cubic rubidium bromide (RbBr) [Pm-3m], (110) face, 11.2 Å thin film by RPBE → ionization potential (IP) 5.11 eV
α-tin monosulfide, 2D sheet, layer count 3 by vdW-DF-cx → ionization potential (IP) 4.41 eV [observed: SnS (Pnma): ionisation energy 4.71 eV (single crystal, 300 K, XPS)]
zinc selenide (ZnSe), thin (10-10)-oriented layer, ~10 Å thick by PBE+D3(BJ) → ionization potential (IP) 5.70 eV
gallium nitride (GaN), (10-10) face, 13.9 Å thin film by revPBE → ionization potential (IP) 5.42 eV [observed: GaN (P63mc): ionisation energy 7.5 eV (p-type; sum of electron affinity and band gap)]
rhombohedral HgZnS₂ [R3m], (11-20) face, 5.9 Å thin film by GGA-PBEsol → ionization potential (IP) 5.85 eV
rhombohedral GeSb₂Se₂Te₂ [R-3m], (10-11) face, 10.6 Å thin film by r2SCAN meta-GGA → ionization potential (IP) 4.60 eV
tetragonal ScIn₃Te₄ [I-42m], (100) face, 4.1 Å thin film by GGA-PBE → ionization potential (IP) 4.97 eV
rhombohedral CdHgSTe [R3m], (11-20) face, 6.6 Å thin film by GGA-PBEsol → ionization potential (IP) 5.38 eV
rhombohedral cadmium chloride (CdCl₂) [R-3m], 2D sheet, layer count 2 by r²SCAN+D3(BJ) → ionization potential (IP) 8.35 eV
InGaSSe, Mg_{In} defect in a sheet, on 1 of 9 sublattice sites by GGA-PBE (remark: doubtful) → ionization potential (IP) 6.08 eV
polar orthorhombic hafnium oxide [Pca2₁], (100) face, 10.4 Å thin film by RPBE → ionization potential (IP) 7.01 eV
orthorhombic Sn₂F₃I [Cmcm], (110) face, 12.2 Å thin film by GGA-PBEsol → ionization potential (IP) 5.36 eV
CdI2-type magnesium iodide, 2D sheet, layer count 4 by PBE+D3(BJ) → ionization potential (IP) 6.32 eV
ilmenite-type sodium niobate [R-3], (10-11) face, 4.5 Å thin film by r2SCAN meta-GGA → ionization potential (IP) 6.81 eV
rock-salt magnesium sulfide, (001) face, 10.4 Å thin film by HSE06@PBE → ionization potential (IP) 6.24 eV
orthorhombic GeSiO₄ [Cmmm], (100) face, 12.3 Å thin film by GGA-PBEsol → ionization potential (IP) 8.05 eV
zinc-blende indium nitride, (110) face, 3.6 Å thin film by GGA-PBE → ionization potential (IP) 5.45 eV
MoTeSe, 2D sheet by GGA-PBEsol (remark: doubtful) → ionization potential (IP) 5.17 eV
monoclinic InGaSe₂ [Pm], 2D sheet, layer count 2 by PBE+D3(BJ) (remark: doubtful) → ionization potential (IP) 5.71 eV
rutile TiO2 [P42/mnm], (110) surface, 13.1 Å film by RPBE → ionization potential (IP) 7.04 eV [observed: ionisation energy 8.2 eV ((110) face)]
3R-molybdenum diselenide, 2D sheet, 1L by optB86b-vdW → ionization potential (IP) 5.48 eV
monoclinic GST (Ge₂Sb₂Te₅) [Cm], (010) face, 6.0 Å thin film by HSE06 hybrid DFT → ionization potential (IP) 4.77 eV
AlAs, (10-10) film, about 14 Å thick, with Sb for the outermost As by HSE06 hybrid DFT → ionization potential (IP) 4.81 eV
tetragonal RbCuTe [P4/nmm], (100) face, 9.4 Å thin film by GGA-PBE → ionization potential (IP) 2.86 eV
trigonal Al₂NP [P3m1], (11-20) face, 5.2 Å thin film by PBE+D3 → ionization potential (IP) 5.39 eV
Bi2Te3 [R-3m], sheet, 3 layers by PBE+D3 → ionization potential (IP) 4.92 eV [observed: Bi2Te3 (R-3m): ionisation energy 5.3 eV (photoemission threshold)]
K2NiF4-type barium orthoplumbate, (001) face, 13.4 Å thin film by HSE06@PBE → ionization potential (IP) 4.93 eV
Ge2SSe [Pmc21], sheet, 3 layers by rev-vdW-DF2 (remark: doubtful) → ionization potential (IP) 4.62 eV [observed: Ge2SSe (alloy, Pnma): ionisation energy 5.6 eV (XPS)]
monoclinic WMoS₄ [C2/m], 2D sheet, layer count 2 by GGA-PBE → ionization potential (IP) 5.37 eV
gallium arsenide (GaAs), (110) face, 10.0 Å thin film by HSE06@PBE → ionization potential (IP) 5.28 eV [observed: ionisation energy 5.4 eV (single crystal, (110) face, cleaved surface, photoelectric yield spectra)]
monoclinic Si₂GeN₄ [P2₁/m], (010) face, 6.0 Å thin film by GGA-PBEsol → ionization potential (IP) 6.35 eV
trigonal SnSSe [P3m1], 2D sheet, 1L by r2SCAN meta-GGA (remark: doubtful) → ionization potential (IP) 6.61 eV